First-principles data

## Cs₂Pb₂Br₅I (No. 65)
DFT-LDA results
harmonic average of the effective mass of holes over crystal directions: 0.127 m_e

## ordered Ta₀.₅Nb₀.₅C (No. 164)
SevenNet-0 (machine-learned potential) results
volume per atom: 11.7 Å³/atom

## BaZrPb₂O₇ (No. 74)
HSE06@PBE results
calculated Eg (direct): 1.682 eV

## Rb₂CrF₆ (No. 225), +3% biaxial strain in the (001) plane, other dimensions held
DFT (PBE) results
spin polarization near the Fermi level: 100 %
largest on-site spin moment: 1.862 μB
E(ε) − E(0): 4.272 meV atom⁻¹
direction-averaged in-plane stress σip (positive for tension): 1.126 GPa

## In2CuCl3 (P-3m1)
PET-OMat-S (machine-learned potential) results
remark: doubtful: it relaxed to a cell whose proportions differ from the given one's by over 8%; without LO-TO splitting
ω_max(Γ): 196 cm⁻¹

## ordered CdS₀.₅Se₀.₅ (No. 156)
PET-OMat-S (machine-learned potential) results
volume per atom: 28.0 Å³/atom

## W2Mo2S7Se (P3m1)
SevenNet-l3i5+D3(BJ) (machine-learned potential) results
enthalpy of formation: -0.93 eV atom⁻¹

## LiCuS (No. 216), at 4 GPa
PET-OMAD-S (machine-learned potential) results
volume per atom: 13.0 Å³/atom

## Ni₂P (No. 189), -1.2% uniaxial strain along [0001]
MACE-MPA-0 (machine-learned potential) results
E(ε) − E(0): 0.570 meV atom⁻¹
applied uniaxial stress (σ > 0 for tension): -1.340 GPa

## K2GeO3 (C2/c)
DFT (PBE) results
electron band mass: 0.52 m_e

## GeBi₂Sb₂Se₇ (No. 156)
rVV10 results
remark: doubtful: the gap is so narrow that the bands may be crossed or inverted
calculated VBM–CBM gap: 0.10 eV

## ordered In₀.₅Ga₀.₅Se (No. 160), +3.6% uniaxial strain along [11-20]
PBE+D3(BJ) results
volume per atom: 27.0 Å³/atom

## MnCoC₂O₆ (No. 148)
HSE03 results
largest on-site spin moment: 4.259 μB

## SnGeBi₄Te₈, ultrathin sheet, +2.4% biaxial strain in its plane
HSE06@PBE results
calculated VBM–CBM gap: 0.86 eV

## Mn₃PtTe₄ (No. 12), spins alternating (010) planes
DFT-LDA results
volume per atom: 20.1 Å³/atom

## TaWC₂ (No. 123), +1.2% biaxial strain in the (001) plane
DFT (r2SCAN) results
remark: doubtful
E(ε) − E(0): 8.089 meV atom⁻¹

## CdPbSe₂ (No. 99), at 1 GPa
rev-vdW-DF2 results
volume per atom: 26.6 Å³/atom

## K2NiF4-type K₂MnF₄, -1.5% uniaxial strain along [110]
DFT (PBEsol) results
volume per atom: 16.3 Å³/atom

## CuPt-ordered InAs₀.₅Sb₀.₅ (No. 160), +0.8% biaxial strain in the (11-20) plane
DFT-LDA results
volume per atom: 31.2 Å³/atom

## Mg2CrBiO6 (Cmcm)
DFT (r2SCAN) results
largest on-site spin moment: 0.980 μB

## W2Ti2Si3Ge (Pmm2)
DFT (PBEsol) results
enthalpy of formation: -0.33 eV atom⁻¹

## Zr₃Mo₃GaSn (No. 146), at 6 GPa
RPBE results
DOS near EF (about ±0.2 eV): 1.075 states/eV per atom

## Re₂SSeTe₂ (No. 156)
PBE+D3(BJ) results
DOS near EF (about ±0.2 eV): 0.775 states/eV per atom

## Ta₄WTiC₆ (No. 12), +1.2% biaxial strain in the (100) plane
vdW-DF-cx results
DOS near EF (about ±0.4 eV): 0.332 states/eV per atom
E(ε) − E(0): 5.931 meV atom⁻¹
direction-averaged in-plane stress σip (positive for tension): 7.293 GPa

## PtP₂ (No. 164)
PBE+D3(BJ) results
DOS near EF (about ±0.2 eV): 0.349 states/eV per atom

## YLuCl₆ (No. 5), -0.5% uniaxial strain along [100]
PBE+D3(BJ) results
lowest zone-center optical phonon frequency (negative if imaginary): 49.09 cm⁻¹

## ZrSnSe4, sheet, +3% biaxial strain in its plane
DFT (PBEsol) results
calculated VBM–CBM gap: 0.00 eV

## MoAlGe (P3212)
DFT-LDA results
DOS near EF (about ±0.2 eV): 0.578 states/eV per atom

## PdIn (No. 156)
DFT (PBE) results
volume per atom: 20.0 Å³/atom

## 6H-ZnS, started as P63mc (form 2)
PET-OMAD-S (machine-learned potential) results
volume per atom: 19.2 Å³/atom
measured: ZnS (4-layer polytype, P63mc): volume 19.81 Å³/atom (diffraction)

## KCrS₂ (No. 166), no spin
DFT (r2SCAN) results
lattice constant a: 3.498 Å
c lattice constant: 21.36 Å
theoretical density: 3.417 g/cm^3
average nearest-neighbour interatomic distance: 2.551 Å
measured: KCrS2 (F5_1, R-3m): a = 3.602, c = 21.15 Å

## Co₂NiAg₂CuAl₆ (No. 25)
DFT-LDA results
DOS near EF (about ±0.4 eV): 0.399 states/eV per atom
spin polarization near the Fermi level: -1.46 %
largest on-site spin moment: 0.198 μB